First-principles data

Task: estimate the AMSET (r2SCAN's bands fitted to HSE06's, with spin-orbit coupling) result for Cu2GaAlO4 in P-3m1 (temperature: 300, bands: hse06, carriers: holes, doping: 19).
Answer: p-type carrier mobility at 300 K computed with AMSET 15 cm²/Vs, AMSET hole mobility along the second-best axis at 300 K 20 cm²/Vs, ratio of POP to total scattering rate for holes in the pristine crystal at T = 300 K 60 %, Fröhlich scattering rate for holes in the pristine material at 300 K 20.5 per ps, AMSET-calculated mobility at 300 K for a hole concentration of 10¹⁹ cm⁻³ 7 cm²/Vs and hole conductivity σp from AMSET (10¹⁹ holes/cm³, 300 K) 12 S/cm

Q: What does r2SCAN meta-GGA give for Hf3NbC4 in Pm-3m?
A: The net magnetic moment μ is 0.00 μB/atom.

Q: What does r2SCAN meta-GGA give for Ba2Cu2ZrS5 in C2/m?
A: The ΔHf is -1.68 eV/atom.

Q: What does r2SCAN meta-GGA give for CaSn3 in Pm-3m?
A: The net magnetic moment μ is 0.00 μB/atom.

Q: What does r2SCAN meta-GGA give for Ti4CO5 in C2/m?
A: The ρ is 4.34 g/cm3, the energy relative to competing phases is 51 meV/atom, the crystal binding energy relative to isolated atoms is 6.81 eV/atom and the total DOS at the Fermi energy is 0.39 per eV per atom.

Q: What does r2SCAN meta-GGA give for Tm5Ti3N8 in R-3m?
A: The bulk modulus B is 220 GPa.

Q: What does DFT (PBEsol) give for ScNi in Pm-3m?
A: The average volume per atom is 15.2 Å³ per atom.
When it is measured, the volume is 15.94 Å³/atom (diffraction).

Task: estimate the r2SCAN+rVV10 result for the (310) surface plane of Sc3SbO in Pm-3m.
Answer: electron work function 3.33 eV

Q: What does r2SCAN meta-GGA give for PbY2Te4 in P2/m?
A: The phononic thermal conductivity κph parallel to the crystallographic a axis at 300 K from the BTE at the r2SCAN level is 1.12 W/m-K, the r2SCAN lattice thermal conductivity κL in the b direction at 300 K from the phonon Boltzmann equation is 1.46 W/m-K, the lattice thermal conductivity along the c axis at 300 K (BTE, r2SCAN) is 0.99 W/m-K, the phonon mean free path at 50% cumulative lattice thermal conductivity at 300 K (BTE, r2SCAN) is 18.4 nm, the isotopically pure average lattice thermal conductivity at 300 K (r2SCAN, BTE) is 1.15 W/m-K and the relative weight of four-phonon processes in the scattering of heat-conducting phonons at 300 K (r2SCAN Boltzmann transport) is 11.2 %.

Task: estimate the r2SCAN+rVV10 result for PtSiSb in Pbca.
Answer: ΔHf -0.52 eV/atom

Q: What does r2SCAN meta-GGA give for Zn4MnSe4S in Imm2?
A: The ΔHf is -0.89 eV/atom.

Task: estimate the r2SCANh result for La2SnO5 in Pnma.
Answer: electronic contribution to the dielectric constant 3.94, lowest Γ-point optical vibrational wavenumber 54 cm⁻¹ and highest Γ-point phonon frequency including LO–TO splitting 713 cm⁻¹

Q: What does r2SCAN meta-GGA give for the (112) surface plane of La2Ni4AlSi3 in P-4m2 (spin-restricted)?
A: The specific surface energy is 1.36 J m⁻².

Q: What does HSE06, on the structure from r2SCAN, of the electrons alone, at long wavelengths give for HfSi2O6 in C2/c?
A: The HSE06-calculated refractive-index anisotropy Δn is 0.042 and the index of refraction calculated with HSE06 is 1.673.

Q: What does r2SCAN, with independent particles give for Tl3O4 in Fd-3m?
A: The film k at 365 nm is 0.52 and the film RI at 365 nm is 1.94.

Q: What does r2SCAN meta-GGA give for beta-Ag3VO4?
A: The minimum directional electron effective mass is 0.68 m₀, the largest principal value of the conduction-band effective mass tensor is 0.69 m₀, the vertical energy gap from the conduction band edge to the next band up is 1.59 eV, the minimum energy separation to the next conduction band for states near the CBM is 1.51 eV, the splitting between the spin-up and spin-down conduction band minima is 0.00 eV and the hole effective mass in the lightest direction is 1.55 m₀.